Computed values

SevenNet-l3i5 (machine-learned potential) run on CuZn3O4 (space group C2/m) finished: formation enthalpy = -1.06 eV per atom
PBEsol run on HfTi3O8 (space group P-4m2), -1% biaxial strain in the (100) plane finished: lattice parameter c = 9.695 Å, mass density = 5.276 g/cm³, average nearest-neighbor distance = 1.948 Å, shortest Hf–neighbor distance in the first coordination shell = 1.982 Å, maximum first-shell bond length around hafnium = 2.164 Å, strain along the (100) plane normal = 0.786 %
PBEsol run on rhombohedral GaBiO3 (space group R-3) (remark: doubtful) finished: directionally averaged hole effective mass (harmonic mean) = 1.293 mₑ
MACE-MPA-0 (machine-learned potential) run on orthorhombic Sn2NiPdCu4 (space group Pmm2), (001) plane strained biaxially by -3%, remaining dimensions unchanged finished: E_strain = 25.87 meV/atom, average in-plane normal stress (+ tensile, − compressive) = -10.49 GPa
HSE06@PBE run on SnSeS, sheet, +1.5% biaxial strain in its plane finished: calculated lowest direct bandgap = 1.791 eV
MS2 run on Zr2Fe (space group I4/mcm) finished: volume per atom = 18.4 Å3/atom; vs expt.: volume = 19.01 Å³/atom (diffraction)
PBEsol+D3(BJ) run on Na2InAl (space group F-43m) finished: calculated E_gap = 0.00 eV
PET-OMat-S (machine-learned potential) run on tetragonal CuY2O4 (space group I4/mmm) finished: volume per atom = 12.6 Å3/atom
PET-MAD-S 1.6 (machine-learned potential) run on trigonal Ga3PAsSb (space group P3m1) finished: frequency of the lowest Γ-point optical mode (negative values denote imaginary frequencies) = 52.96 cm⁻¹
PBE run on zinc aluminate spinel, uniaxial [001] strain of -1.6% finished: mass density = 4.476 g/cm³, average nearest-neighbor distance = 1.925 Å, shortest Zn–neighbor distance in the first coordination shell = 1.972 Å, maximum first-shell bond length around zinc = 1.972 Å, average strain perpendicular to the loading direction = 0.570 %; vs expt.: unstrained ZnAl2O4 (gahnite, Fd-3m): density = 4.55 g/cm³
PET-MAD-S 1.6 (machine-learned potential) run on orthorhombic CuY2NaS4 (space group Cmcm) (remark: without LO-TO splitting) finished: highest Γ-point phonon frequency = 334 cm⁻¹
mBJ run on orthorhombic Ti2ZrHfO8 (space group C222), uniaxial [010] strain of +3% finished: calculated E_gap = 3.25 eV
PBE+D3(BJ) run on Sn4S7Se (space group Pm) finished: directionally averaged hole effective mass (harmonic mean) = 0.756 mₑ
PBE run on alpha-PbO2-type tin dioxide finished: formation enthalpy = -1.59 eV per atom; vs expt.: SnO2 (tetragonal, P42/mnm): formation enthalpy = -580.7 kJ/mol, or -2.006 eV/atom (298 K)
AM05 run on tetragonal Sc2LuLaO6 (space group I-42m) finished: calculated lowest direct bandgap = 3.431 eV
PBE run on γ′-Co3Nb finished: mass density = 9.367 g/cm³, average nearest-neighbor distance = 2.566 Å, a = 3.629 Å, average of the 12 shortest interatomic distances from the Co site = 2.566 Å